Simulation summary

At the TPSS level, Mn2SSe in C222 (+2.25% shear, axes [001] and [100]) shows a largest on-site spin moment of 4.095 μB.
At the PET-OMat-S (machine-learned potential) level, Zr2Co2AsSb in R3m shows a bulk modulus B0 of 128 GPa.
At the rSCAN level, Ga2PSb in R-3m shows a D(E) averaged from about 0.2 eV below to about 0.2 eV above EF of 0.417 states/eV per atom and a mean magnitude of the group velocity on the Fermi surface of 9.387 10⁵ m/s.
At the DFT (r2SCAN) level, GeAs2S2Te2 in Imm2 shows a calculated energy band gap of 0.00 eV.
At the DFT (PBEsol) level, Cs4V2S5 in Cm (biaxially strained by -2.4% in the (010) plane) shows a largest on-site spin moment of 1.407 μB, a strain energy per atom of 2.488 meV atom⁻¹ and an average in-plane normal stress (+ tensile, − compressive) of -0.461 GPa.
According to GFN1-xTB (tight binding), Si2CGe in Cm (-1.5% (001) biaxial strain, out-of-plane dimension fixed) has a D(E) averaged from about 0.2 eV below to about 0.2 eV above EF of 0.348 states/eV per atom, a strain energy per atom of 5.270 meV atom⁻¹ and an average in-plane normal stress (+ tensile, − compressive) of -3.144 GPa.
According to HSEsol, manganochromite (manganese chromite) (at the lattice parameters of CuCr2O4) has a calculated energy band gap of 3.39 eV. In experiments on unstrained MnCr2O4 (Fd-3m), the band gap is 2.5 eV (single crystal, 10 K, optical conductivity onset from reflectivity).
At the DFT (PBEsol) level, BiO2 (bismuth tetroxide) in P42/mnm (starting from the rutile prototype) shows a D(E) averaged from about 0.4 eV below to about 0.4 eV above EF of 0.364 states/eV per atom and an energy difference ΔE with respect to the fluorite structure of -50.47 meV atom⁻¹.